Calculated properties

PET-OMAD-S (machine-learned potential) run on Ga₃Al₃P₄N₂ (P3m1) finished: mean atomic volume = 17 Å³/atom
DFT (r2SCAN) run on Y₆Al₂CN (P4/mmm) finished: E_f = -0.8 eV/atom
evGW@r²SCAN run on KNaZnCdSbP (P3m1) finished: optical absorption threshold at 10 per micron = 2.094 eV, spectral reflectance at 589 nm = 30.46 %, n(589 nm) = 3.390, optical constant k at λ = 589 nm = 0.478, n(193 nm) = 1.168, optical constant k at λ = 193 nm = 1.559
r²SCAN+D4 run on C4H5BrN2O (P-1), at 2 GPa finished: hole conductivity effective mass (directional harmonic mean) = 2.614 m_e
DFT (r2SCAN) run on Ca₃GdNP₂ (Immm) finished: E_f = -1.4 eV/atom
OFR2 run on Y6Sc2CN (P4/mmm) finished: mean atomic volume = 24 Å³/atom
hybrid DFT (HSE06) run on Mg₂AgAu₃Cu₁₀ (Cm) finished: calculated electronic band gap = 0.0 eV
hybrid DFT (HSE06) run on NbV2W9 (Immm) finished: average DOS within approximately ±0.4 eV of the Fermi level = 0.348 states/eV per atom
SCAN run on CdTlN₃O₆ (R3) finished: calculated electronic band gap = 2.5 eV
SevenNet-l3i5 (machine-learned potential) run on Sr₂RhNiSi₂ (P-4m2) (remark: without LO-TO splitting) finished: highest-frequency Γ mode without LO–TO splitting = 341 cm-1
optB88-vdW run on Zr5Se8Te2 (P3m1), -2% biaxial strain in the (0001) plane finished: average DOS within approximately ±0.4 eV of the Fermi level = 0.228 states/eV per atom
DFT-PBEsol run on B₂PSb (R3m) finished: bulk modulus B = 129 GPa
rMGGAC run on Ga2B2N3As (P3m1) finished: average DOS within approximately ±0.2 eV of the Fermi level = 0.234 states/eV per atom
DFT-PBEsol run on Pd2Ge3 (P63/mmc) finished: E_f = -0.3 eV/atom
DFT-PBEsol run on Sn3Ge2 (Cm), +1.2% shear strain between [100] and [010] finished: average DOS within approximately ±0.2 eV of the Fermi level = 0.436 states/eV per atom, E_strained − E_unstrained = 0.254 meV atom⁻¹, τ_shear = 0.279 GPa
M06-2X run on K₂SI₃Br₃ (Fmm2) finished: calculated electronic band gap = 3.5 eV
PET-OMat-S (machine-learned potential) run on LiTaPtZn (F-43m) (remark: without LO-TO splitting) finished: highest-frequency Γ mode without LO–TO splitting = 406 cm-1
DFT (LDA) run on ordered Sn₀.₅Ge₁.₅C₃ (R3m) finished: average DOS within approximately ±0.2 eV of the Fermi level = 0.162 states/eV per atom
HSE06+D3 run on C₆H₂B₂Cl₂S₄ (P-1), pressurized to 2 GPa (remark: doubtful) finished: hole conductivity effective mass (directional harmonic mean) = 0.845 m_e
DFT-PBEsol run on Rb₂LaReN₄ (I-4), at the lattice parameters of K₂LaReN₄ finished: calculated electronic band gap = 2.1 eV
B3PW91 run on scheelite-type BaMoO₄ finished: calculated minimum vertical band gap = 6.009 eV; vs observed: optical gap 4.43 eV (at an unstated temperature, by optical absorption, on a single crystal)
DFT (r2SCAN) run on Cu4Ag3Sn3 (P3m1), on the lattice of Cu4In3Sn3 finished: spectral reflectance at 589 nm = 81.16 %, n(589 nm) = 1.136, optical constant k at λ = 589 nm = 4.422, n(193 nm) = 0.742, optical constant k at λ = 193 nm = 1.630
PET-OMat-S (machine-learned potential) run on Pb₂CdSnTe₄ (Cccm) finished: mean atomic volume = 33 Å³/atom
DFT (r2SCAN) run on Nb₂V₃Mo (R-3m) finished: mean atomic volume = 16 Å³/atom
r²SCAN+D3(BJ) run on C6H12 (P21/c), at 1 GPa (remark: doubtful: the result may have an error that comes from the set-up or the analysis) finished: CBM effective mass = 1.34 m_e
DFT (r2SCAN) run on ordered Sr₀.₂₅Ca₀.₇₅Po (Pm-3m), (110) biaxial strain, ε∥ = +1.5%, ε⊥ = 0 finished: hole conductivity effective mass (directional harmonic mean) = 0.295 m_e, optical transition energy (median) = 4.731 eV, E_strained − E_unstrained = 3.725 meV atom⁻¹, half-trace of the in-plane stress tensor (compression negative) = 1.154 GPa
r²SCAN+D3(BJ) run on GeF₄ (I-43m), pressurized to 1 GPa finished: optical transition energy (median) = 14.20 eV
hybrid DFT (HSE06) run on TlGaTe₂ (Ama2) finished: CBM effective mass = 0.48 m_e
TASK run on YSc₃O₆ (R-3) finished: calculated minimum vertical band gap = 5.456 eV
DFT-PBEsol run on UAsSe (P4/nmm) finished: average DOS within approximately ±0.2 eV of the Fermi level = 1.915 states/eV per atom, spin polarization near the Fermi level = 86.13 %, isotropic shear modulus μ (Hill approximation) = 53.20 GPa, Hill-averaged Young's modulus = 135.1 GPa, C11 = 158.9 GPa, C12 = 111.5 GPa
PET-OMAD-S (machine-learned potential) run on W2NbAl5 (I4/mmm) finished: bulk modulus B = 152 GPa
SCAN+rVV10 run on Co₂WSi₃ (P-4m2) finished: mean atomic volume = 13 Å³/atom